Calculated properties

PET-OMat-S (machine-learned potential) run on wurtzite CdSe (P63mc), -3% biaxial strain in the (0001) plane finished: orientation-averaged phonon thermal conductivity at 300 K = 6.945 W/m·K, κ_lat ⊥ c at 300 K = 6.024 W/m·K, κ_L,c(300 K) = 8.787 W/m·K, isotopically pure lattice thermal conductivity κ_pure at 300 K, averaged over x, y and z = 7.125 W/m·K [observed: unstrained CdSe (P63mc): thermal conductivity 0.063 W/(cm K) (300 K); unstrained CdSe (hexagonal, point group 6mm, P63mc): thermal conductivity 6.2 W/(m K) (single crystal, in the basal plane, 293 K), thermal conductivity 6.9 W/(m K) (single crystal, along c, 293 K)]
PET-OMat-S+D3(BJ) (machine-learned potential) run on cubic BaF2 (Fm-3m), -1.2% uniaxial strain along [001] finished: orientation-averaged phonon thermal conductivity at 300 K = 7.243 W/m·K, κ_lat ⊥ c at 300 K = 7.185 W/m·K, κ_L,c(300 K) = 7.359 W/m·K, isotopically pure lattice thermal conductivity κ_pure at 300 K, averaged over x, y and z = 7.261 W/m·K [observed: unstrained BaF2 (Fm-3m): thermal conductivity 0.109 W/(cm K), or 10.9 W/(m K) (single crystal, 305 K); unstrained BaF2 (fluorite, Fm-3m): thermal conductivity 12 W/(m K) (300 K)]
PET-OMat-S (machine-learned potential) run on tetragonal ZnF2 finished: orientation-averaged phonon thermal conductivity at 300 K = 6.338 W/m·K, κ_lat ⊥ c at 300 K = 5.653 W/m·K, κ_L,c(300 K) = 7.708 W/m·K, isotopically pure lattice thermal conductivity κ_pure at 300 K, averaged over x, y and z = 6.395 W/m·K
DFT-PBEsol run on B1 LiF finished: orientation-averaged phonon thermal conductivity at 300 K = 14.36 W/m·K, isotopically pure lattice thermal conductivity κ_pure at 300 K, averaged over x, y and z = 14.46 W/m·K [observed: thermal conductivity 10 W/(m K) (single crystal, 273 K)]
PET-MAD-S 1.6 (machine-learned potential) run on stishovite (SiO2) (P42/mnm), +2% uniaxial strain along [110] finished: orientation-averaged phonon thermal conductivity at 300 K = 58.91 W/m·K, κ_lat ⊥ c at 300 K = 44.69 W/m·K, κ_L,c(300 K) = 87.36 W/m·K, isotopically pure lattice thermal conductivity κ_pure at 300 K, averaged over x, y and z = 59.82 W/m·K [observed: unstrained SiO2 (P42/mnm): thermal conductivity 80 W/(m K) (single crystal, 295 K, time-domain thermoreflectance)]
PET-OMat-S (machine-learned potential) run on wurtzite ZnS (P63mc), +0.8% biaxial strain in the (0001) plane finished: orientation-averaged phonon thermal conductivity at 300 K = 28.73 W/m·K, κ_lat ⊥ c at 300 K = 28.30 W/m·K, κ_L,c(300 K) = 29.61 W/m·K, isotopically pure lattice thermal conductivity κ_pure at 300 K, averaged over x, y and z = 30.94 W/m·K [observed: unstrained ZnS (cubic, F-43m): thermal conductivity 26.6 W/(m K) (single crystal, 298 K); unstrained ZnS (sphalerite, F-43m): thermal conductivity 26.6 W/(m K); unstrained ZnS (wurtzite, P63mc): thermal conductivity 27 W/(m K) (in the basal plane)]
PET-OMAD-S (machine-learned potential) run on In3AlP4 (P-43m) finished: orientation-averaged phonon thermal conductivity at 300 K = 31.00 W/m·K, isotopically pure lattice thermal conductivity κ_pure at 300 K, averaged over x, y and z = 31.19 W/m·K
PET-MAD-S 1.6 (machine-learned potential) run on O3-CoLiO2, at 6 GPa finished: orientation-averaged phonon thermal conductivity at 300 K = 37.05 W/m·K, κ_lat ⊥ c at 300 K = 49.65 W/m·K, κ_L,c(300 K) = 11.85 W/m·K, isotopically pure lattice thermal conductivity κ_pure at 300 K, averaged over x, y and z = 37.82 W/m·K [observed: CoLiO2 (R-3m) at ambient pressure: thermal conductivity 4 W/(m K) (polycrystal, 280 K, steady-state)]
PET-OMat-S (machine-learned potential) run on FeVP (F-43m) (remark: doubtful) finished: orientation-averaged phonon thermal conductivity at 300 K = 56.22 W/m·K, isotopically pure lattice thermal conductivity κ_pure at 300 K, averaged over x, y and z = 57.28 W/m·K
DFT-PBEsol run on Al2AsP (P-4m2), 2 + 2 superlattice finished: orientation-averaged phonon thermal conductivity at 300 K = 38.52 W/m·K, κ_lat ⊥ c at 300 K = 44.03 W/m·K, κ_L,c(300 K) = 27.50 W/m·K, isotopically pure lattice thermal conductivity κ_pure at 300 K, averaged over x, y and z = 38.52 W/m·K
PET-MAD-S 1.6 (machine-learned potential) run on wurtzite BN, at 9 GPa finished: orientation-averaged phonon thermal conductivity at 300 K = 776.3 W/m·K, κ_lat ⊥ c at 300 K = 786.3 W/m·K, κ_L,c(300 K) = 756.3 W/m·K, isotopically pure lattice thermal conductivity κ_pure at 300 K, averaged over x, y and z = 1369 W/m·K [observed: BN (cubic, F-43m) at ambient pressure: thermal conductivity 6 W/(cm K) (polycrystal); BN (hexagonal (α-BN), P63/mmc) at ambient pressure: thermal conductivity 2.9 W/(m K) (along c); BN (hexagonal) at ambient pressure: thermal conductivity 0.62 W/(cm K) (in the basal plane, 293 K, pyrolytic (CVD), turbostratic)]
PET-OMAD-S (machine-learned potential) run on C (Fd-3m) finished: orientation-averaged phonon thermal conductivity at 300 K = 2044 W/m·K, isotopically pure lattice thermal conductivity κ_pure at 300 K, averaged over x, y and z = 2755 W/m·K [observed: thermal conductivity 2000 W/(m K) (diamond, type I)]
DFT-PBEsol run on zinc-blende CdS, at 1 GPa finished: orientation-averaged phonon thermal conductivity at 300 K = 14.18 W/m·K, isotopically pure lattice thermal conductivity κ_pure at 300 K, averaged over x, y and z = 14.96 W/m·K [observed: CdS (phase not stated) at ambient pressure: thermal conductivity 0.16 W/(cm K) (300 K, lattice part)]
PET-OMAD-S (machine-learned potential) run on zinc-blende GaP (F-43m), -2.25% biaxial strain in the (001) plane finished: orientation-averaged phonon thermal conductivity at 300 K = 104.5 W/m·K, κ_lat ⊥ c at 300 K = 100.2 W/m·K, κ_L,c(300 K) = 113.1 W/m·K, isotopically pure lattice thermal conductivity κ_pure at 300 K, averaged over x, y and z = 117.7 W/m·K [observed: GaP (F-43m): thermal conductivity 0.77 W/(cm K) (300 K, n-type); unstrained GaP (zincblende, F-43m): thermal conductivity 110 W/(m K) (298 K), thermal conductivity 77 W/(m K) (298 K)]
PET-OMat-S (machine-learned potential) run on hexagonal CdTe finished: orientation-averaged phonon thermal conductivity at 300 K = 4.766 W/m·K, κ_lat ⊥ c at 300 K = 4.510 W/m·K, κ_L,c(300 K) = 5.277 W/m·K, isotopically pure lattice thermal conductivity κ_pure at 300 K, averaged over x, y and z = 4.837 W/m·K [observed: CdTe (F-43m): thermal conductivity 7.5 W/(m K) (300 K); CdTe (zincblende, F-43m): thermal conductivity 6 W/(m K)]
PET-OMat-S (machine-learned potential) run on GaBP2 (P3m1) (remark: doubtful) finished: orientation-averaged phonon thermal conductivity at 300 K = 43.82 W/m·K, κ_lat ⊥ c at 300 K = 45.67 W/m·K, κ_L,c(300 K) = 40.13 W/m·K, isotopically pure lattice thermal conductivity κ_pure at 300 K, averaged over x, y and z = 46.26 W/m·K